DFT results

| Formula | Symmetry | System | Functional | Remark | Result | lab value |
|---|---|---|---|---|---|---|
| kesterite-type Cu₂GeTe₄Zn | - | Ga-for-Zn substitution, 1 in 4 | PET-OMAD-S (machine-learned potential) | - | energy of substitution 0.31 eV | - |
| Rh₆S₅SbSn₆ | P1 | far pair | mBEEF | doubtful: it includes the strain energy of another functional's geometry | pair interaction energy E_int (negative values indicate attraction) -0.155 eV | - |
| Ba4GeTeI2 | P2/m | - | PBEsol | - | B_0 22 GPa | - |
| Al₂La₆O | Fm3̄m | neutral vacant O site, 36-atom cell, from the pure elements | MACE-MPA-0 (machine-learned potential) | - | E_form 5.35 eV | - |
| FeGa₂Ta₆ | P6̄2m | - | SevenNet-l3i5 (machine-learned potential) | - | G_H 44.92 GPa; E_Hill 123.3 GPa; elastic constant C11 208.1 GPa; elastic constant C12 121.6 GPa; elastic constant C13 143.8 GPa; elastic constant C33 219.5 GPa | - |
| NbNi₂Rh | Pmmn | (001)-oriented surface, 13.8 Å film | r2SCAN-L | doubtful: it includes the strain energy of another functional's geometry | surface energy γ 2.48 J/m^2 | - |
| CoInNiZr | F4̄3m | - | BEEF-vdW | doubtful | cell volume per atom 15.9 Å^3/atom | - |
| C₂CdNiO₆ | R3̄ | - | r2SCAN+rVV10 | - | max. atomic spin moment m_s 1.711 μB | - |
| ZrPdIn2 | Cmcm | (001) surface, 10.4 Å film | optB88-vdW | - | N(E) within ~0.2 eV of E_F 0.659 states/eV per atom | - |
| Mg₃Se₂Te | Cm | - | PBEsol | - | cell volume per atom 28.4 Å^3/atom | - |
| O₃Sn₂Zn | Pmmn | two-dimensional (2D) nanosheet, 1 layer | HSE06+D3 | - | cleavage energy E_cl 0.20 J/m^2 | - |
| VRu3Si2 | P4/mmm | (110) surface, 6.2 Å film | HSE06 | doubtful | WF 4.68 eV | - |
| Ca2Cr3O8 | C2/m | - | BEEF-vdW | - | N(E) within ~0.4 eV of E_F 0.431 states/eV per atom; spin polarisation of the electronic states near the Fermi level 100 %; max. atomic spin moment m_s 2.128 μB | - |
| Ba₂O₅W | Pnma | Se-for-O substitution (site 3 of 4), 1 in 20 | HSE06 | - | theoretical largest E_g near the Fermi energy 2.894 eV; theoretical energy gap between occupied and unoccupied states 2.894 eV | undoped Ba2O5W (Pnma): band gap = 3.9 eV (powder, UV-vis diffuse reflectance) |
| β-Nb2C | P-31m | N substituting for C (site 2 of 2), 1 in 9 | r2SCAN+SOC | - | N(E) within ~0.4 eV of E_F 0.406 states/eV per atom | - |
| AuBaGe | P6₃/mmc | neutral Ge self-interstitial, 24-atom cell | HSE06 | - | N(E) within ~0.4 eV of E_F 0.361 states/eV per atom | - |
| Al₃AsGaP₃ | - | (112̄0)-oriented film, about 10 Å thick (on the ordered crystal's own axes) | optPBE-vdW | - | ionisation energy 5.77 eV | - |
| Ba₃ClInS₄ | I4/mcm | neutral Cl on the S site, 36-atom cell | r2SCAN+D3(BJ) | - | net spin magnetic moment per cell 1 μB; max. atomic spin moment m_s 0.212 μB | - |
| La₂RuZn₃ | R3̄m | neutral Zn on the La site, 24-atom cell, from the pure elements | r²SCAN | - | E_form 0.60 eV | - |
| C₅V₂Zr₃ | R3̄m | - | r²SCAN | - | lattice parameter a 3.195 Å; cell parameter along the c axis 38.55 Å | - |
| Mg2HgSe3 | Cc | - | PBEsol | - | theoretical E_g (direct) 1.207 eV | - |
| MgYSc2O | P4/mmm | neutral O vacancy, 30-atom cell, from the pure elements | PBEsol | - | E_form 6.77 eV | - |
| La2Cu3Al | P63/mmc | neutral La-on-Al antisite, 36-atom cell, from the pure elements | BEEF-vdW | doubtful: it includes the strain energy of another functional's geometry | E_form 2.79 eV | - |
| PbSSeSn | P2/m | - | HSE06 | - | theoretical energy gap between occupied and unoccupied states 0.188 eV | - |
| phosphonium bromide | P4/nmm | two-dimensional (2D) nanosheet, 2 layers | rVV10 | - | effective mass of electrons 0.79 m0 | - |
| Ti3Al | P63/mmc | Ag substituting for Ti, 1 in 18 | r²SCAN | - | lattice parameter a 5.756 Å; cell parameter along the c axis 4.627 Å; average distance from the dopant site to its 12 nearest neighbors 2.879 Å; volumetric strain based on volume per atom 0.083 % | - |
| silver tetrabromomercurate | I4̄2m | neutral Ar interstitial defect, 35-atom cell | HSE06 | - | theoretical largest E_g near the Fermi energy 2.343 eV; theoretical energy gap between occupied and unoccupied states 2.343 eV | - |
| Ru | Fm-3m | Ni substituting for Ru, 1 in 27 | PBEsol | - | N(E) within ~0.4 eV of E_F 1.021 states/eV per atom | - |
| pyrochlore gadolinium stannate | - | C-for-O substitution (next to 4 Gd), 1 in 28 | HSE06 | doubtful | theoretical largest E_g near the Fermi energy 1.379 eV | undoped Gd2Sn2O7 (Fd-3m): band gap = 4.9 eV (experimental value quoted from Pei et al.) |
| Fr4K2I3Cl3 | P-3m1 | - | PBEsol | - | elastic constant C44 9.86 GPa; formation energy referenced to the P3̄m1 phases of Fr₂KI₃ and Fr₂KCl₃ 11.99 meV per atom; VRH Poisson's ratio 0.308; longitudinal wave velocity of the polycrystalline aggregate 2.107 km s⁻¹; transverse wave speed c_T in a polycrystalline solid 1.110 km s⁻¹; Debye temperature from elastic constants 103.6 K | - |
| Co₃IrNb₂ | P6₃/mmc | neutral vacant Co site, 36-atom cell | r2SCAN+rVV10 | - | spin polarisation of the electronic states near the Fermi level -7.65 %; max. atomic spin moment m_s 1.753 μB | - |
| Nb₁₁Ta | Immm | (001)-oriented surface, 14.8 Å film | PBEsol | - | WF 3.66 eV | - |